[PBE+D3(BJ)] MoNb3S3Se2Te3 [Pm, #6]: density = 6.585 g/cm³, mean distance to the nearest neighbour = 2.545 Å, lattice constant a = 5.921 Å, lattice constant b = 3.296 Å, lattice constant c = 13.16 Å, β of the conventional cell = 96.71 °
[DFT-LDA] Cl8Li6V Suzuki phase: volume = 16 Å³/atom; vs expt.: volume = 18.18 Å³/atom (diffraction)
[WC] α-Ti(0001), 6.9 Å film (remark: doubtful: it includes the strain energy of another functional's geometry): surface energy = 2.2 J/m2; vs expt.: Ti (P63/mmc): mean surface energy = 1.7 J/m²
[GGA-PBEsol] NiAs-type CrSb(10-10), 10.3 Å film: mean distance to the nearest neighbour = 2.682 Å, distance between the film's outermost nuclei = 9.162 Å, shortest distance between two atoms = 2.675 Å
[GGA-PBEsol] Au, thin film exposing the (111) face, about 13 Å thick: lattice constant a = 4.582 Å, mean distance to the nearest neighbour = 2.736 Å, height between the outermost atoms = 11.72 Å
[GGA-PBEsol] IrNi2Cu [Pmmm], (110) surface, 6.3 Å film: work function = 5.3 eV
[PET-OMat-S (machine-learned potential)] Mo2SSe3 [P3m1, #156], neutral vacant sulfur site (VS), 24-atom cell, from the pure elements (remark: doubtful: it includes the strain energy of another functional's geometry): defect formation energy = 3.0 eV
[r²SCAN] 2H-WSSe [P63mc], sheet, 1 layer (remark: doubtful): electron affinity = 3.4 eV
[PW91] alpha-SiZr(010), 3.8 Å film (remark: doubtful: it includes the strain energy of another functional's geometry): surface energy = 1.8 J/m2
[GGA-PBEsol] TaVN2 [Imm2], (100) surface, 8.5 Å film: mean distance to the nearest neighbour = 2.053 Å, distance between the film's outermost nuclei = 7.059 Å, shortest distance between two atoms = 1.954 Å
[GGA-PBEsol] AuGeSc(11-20) [P6_3mc, #186], 4.4 Å film: work function = 4.4 eV
[HSE] willemite-II N4Si3, neutral vacant silicon site (VSi), 28-atom cell: calculated widest gap near the Fermi level = 3.058 eV, calculated gap between filled and empty levels = 1.461 eV, net spin moment of the cell = 4 μB, largest spin moment on one atom = 0.526 μB; vs expt.: undoped N4Si3 (amorphous): band gap = 5.0 eV (stoichiometric)
[MACE-MPA-0 (machine-learned potential)] Ba3HfO9Pb2 [P4/mmm, #123], neutral vacant oxygen site (VO) (site 2 of 4), 30-atom cell, from the pure elements: defect formation energy = 3.0 eV
[PBE+D3] Au2O3 [Fdd2, #43]: calculated widest gap near the Fermi level = 0.835 eV, calculated gap between filled and empty levels = 0.835 eV
[GGA-PBE] Cd5SeTe4 [Cm, #8], substitutional sulfur on the tellurium site (STe) (site 3 of 4), 1 in 12: substitution energy = -0.2 eV
[HSE] Sb2SeTe2 [R3m], sheet, 1 layer (remark: doubtful): ionization energy = 5.6 eV
[GGA-PBEsol] Br3ClK4 [Im-3m, #229]: volume = 29 Å³/atom
[rev-vdW-DF2] In2BrI [Amm2], sheet, 3 layers: mean electron mass = 0.21 m_e
[PET-MAD-S 1.6 (machine-learned potential)] Zn5S3Se2 [R3m]: volume = 21 Å³/atom
[GGA-PBEsol] cubic BaNbO3, neutral vacant niobium site (VNb), 40-atom cell (remark: doubtful): density of states within about 0.4 eV of the Fermi level = 0.120 states/eV per atom
[rev-vdW-DF2] Zn3CdCl8 [R-3m], neutral Cl vacancy (next to 1 Cd and 2 Zn), 24-atom cell, from the pure elements: defect formation energy = 3.2 eV
[GGA-PBE] PtNiSi2 [Pmc21], (010) surface, 11.7 Å film: work function = 4.7 eV
[GGA-PBEsol] CGeSi2(11-20) [R3m, #160], 5.0 Å film: mean distance to the nearest neighbour = 1.998 Å, distance between the film's outermost nuclei = 4.698 Å, shortest distance between two atoms = 1.807 Å
[optB88-vdW] BaZn2P2 [I4/mmm], (101) surface, 7.6 Å film: ionization energy = 4.9 eV; vs expt.: BaZn2P2 (I4/mmm): ionisation energy = 4.9 eV (powder, photoelectron yield spectroscopy)
[PBE0] beta-Li3Sb, neutral vacant lithium site (VLi) (next to 4 Li and 4 Sb), 32-atom cell (remark: doubtful: the k-mesh, or the interpolation on it, may be too coarse): calculated widest gap near the Fermi level = 1.269 eV; vs expt.: undoped Li3Sb (β, Fm-3m): band gap = 1.25 eV
[GGA-PBEsol] alpha′-CoFe(110), 4.0 Å film: mean distance to the nearest neighbour = 2.347 Å, distance between the film's outermost nuclei = 1.994 Å, shortest distance between two atoms = 2.347 Å
[r²SCAN] MoSeTe [P-3m1], sheet, 3 layers: calculated smallest direct gap = 1.336 eV
[PET-OMAD-S (machine-learned potential)] pyrite-type PtP2 [Pa-3], (001) surface, 8.5 Å film: surface energy = 1.5 J/m2
[PET-OMat-S (machine-learned potential)] RuNiAl6 [P-6m2]: shear modulus (Hill average) = 45.40 GPa, Young's modulus (Hill average) = 121.5 GPa, elastic constant C11 = 199.9 GPa, elastic constant C12 = 142.4 GPa, elastic constant C13 = 49.13 GPa, elastic constant C33 = 246.8 GPa
[GGA-PBEsol] half-Heusler NiMnSb [F-43m], (110) surface, 4.1 Å film: work function = 4.5 eV
[GGA-PBEsol] Hf2N5TiZr2 [R-3m, #166], substitutional tantalum on the zirconium site (TaZr), 25% Ta: density of states within about 0.4 eV of the Fermi level = 0.340 states/eV per atom
[GGA-PBEsol] W, thin film exposing the (110) face, about 11 Å thick, with Nb for the outermost W: density of states within about 0.2 eV of the Fermi level = 0.668 states/eV per atom